First-principles data

When rhombohedral YOF is calculated with GW (G0W0 from r2SCAN), the theoretical least direct gap is 7.62 eV, the quasiparticle weight at valence top is 0.79, the quasiparticle weight at conduction bottom is 0.84, the theoretical band gap with spin-orbit coupling is 7.62 eV and the theoretical least direct gap with spin-orbit coupling is 7.62 eV. As measured, YOF (R-3m) has a band gap of 7.2 eV (powder).
We ran HSE06 on LiPrHf₂N₄ [Cmcm, orthorhombic] (remark: 4f levels left out) and found that its theoretical least direct gap is 1.12 eV, its theoretical band gap with spin-orbit coupling is 0.79 eV and its theoretical least direct gap with spin-orbit coupling is 1.11 eV.
When Ac₂CrO₆ [C2/c, monoclinic] is calculated with HSE06, the theoretical least direct gap is 3.15 eV, the theoretical band gap with spin-orbit coupling is 3.04 eV and the theoretical least direct gap with spin-orbit coupling is 3.10 eV.
We ran HSE06 on Tl₂SeOF₄ [Cmcm, orthorhombic] and found that its theoretical least direct gap is 4.47 eV, its theoretical band gap with spin-orbit coupling is 4.29 eV and its theoretical least direct gap with spin-orbit coupling is 4.29 eV.
When C₁₇H₁₅CuNO₄ [P1̄, triclinic] is calculated with HSE06, the theoretical least direct gap is 3.34 eV.
We ran HSE06 on Cs3PoF8 [I-42m] and found that its theoretical least direct gap is 2.41 eV.
When RbSnSe₂S [P1̄, triclinic] is calculated with r2SCAN+rVV10, the theoretical least direct gap is 1.60 eV and the theoretical band gap with spin-orbit coupling is 1.21 eV.
When Sn(BF₄)I [C2/m, monoclinic] is calculated with HSE06, the theoretical least direct gap is 4.26 eV, the theoretical band gap with spin-orbit coupling is 3.87 eV and the theoretical least direct gap with spin-orbit coupling is 4.05 eV.